| Crystal | Space group | Case | expt. | Theory | Calculated energy band gap [eV] |
|---|---|---|---|---|---|
| GaAlMgO4 | No. 36 | - | - | LDA | 3.9 |
| TiO2-II | Pbcn | +1.8% shear strain between [001] and [100] | TiO2 (Pbcn): band gap 3.18 eV (powder, nanostructure, valence-loss EELS and UV-VIS diffuse reflectance) | r2SCAN | 3.0 |
| Be2LiNaSb2 | No. 164 | - | - | GW (G0W0 from HSE06) | 1.6 |
| PtPd3 | No. 139 | on the lattice of Rh3Pt | - | r2SCAN | 0.0 |
| L12 Pt3Sn | Pm-3m | -2% biaxial strain in the (001) plane | - | r2SCAN | 0.0 |
| PtGeTe | No. 198 | - | - | evGW@r2SCAN | 0.9 |
| TiNbMoAl | P4mm | - | - | TPSS | 0.0 |
| AlGaIn2N4 | No. 6 | - | - | GW (G0W0 from HSE06) | 2.0 |
| TiBaAs2 | No. 194 | on the lattice of BaHfAs2 | - | WC | 0.0 |
| CuAl2Si | P63/mmc | - | - | HSE06 | 0.0 |
| Li2CsP | No. 166 | - | - | r2SCANh | 1.5 |
| CdZn3Se3Te | Cm | - | - | TASK | 1.7 |